CdZn3Hg2S5Se [#8], at the lattice parameters of MgZn3Hg2S5Se by r²SCAN-L -> computed smallest direct gap 0.727 eV
CaCo2Si2 [#139], +2.4% (001) biaxial strain by PBEsol -> density of states within about 0.2 eV of the Fermi level 0.541 states/eV per atom, energy relative to the unstrained cell 13.78 meV/atom, mean in-plane stress, positive in tension 5.847 GPa
InAlSb2 [P-4m2], +1% biaxial strain in the (001) plane by HSE06 -> computed band gap 1.11 eV
Co2HfV [P4/mmm] by HSE06 -> volume 14.4 Å³ per atom
Au3Cu [Pm-3m], +2% biaxial strain in the (110) plane, other dimensions held by mBEEF (remark: doubtful: the k-mesh, or the interpolation on it, may be too coarse) -> density of states within about 0.2 eV of the Fermi level 0.319 states/eV per atom, mean Fermi velocity 8.542 10⁵ m/s
HfNbW2C4 [#65] by r²SCAN+SOC -> volume 11.0 Å³ per atom
TiIrCoGe [I-4m2] by SG4 -> bulk modulus 237 GPa
Ga3GeCN3 [Pm] by PBEsol -> formation energy -0.32 eV per atom
Nb3AlC [#221] by optB88-vdW -> density of states within about 0.2 eV of the Fermi level 1.367 states/eV per atom
In2GaBP4 [#25] by r2SCAN -> density 4.424 g/cm³, mean distance to the nearest neighbour 2.236 Å, lattice constant a 3.805 Å, lattice constant b 7.634 Å, lattice constant c 5.609 Å, mean distance from P to its nearest neighbour 2.137 Å
MgBe2N2 [P-3m1] by LDA -> volume 7.3 Å³ per atom [expt.: volume = 7.70 Å³/atom (diffraction)]
BaAgSn [#194] by HSE06 -> density of states within about 0.2 eV of the Fermi level 0.722 states/eV per atom, shear modulus (Hill average) 11.47 GPa, Young's modulus (Hill average) 31.13 GPa, elastic constant C11 61.92 GPa, elastic constant C12 50.76 GPa, elastic constant C13 19.10 GPa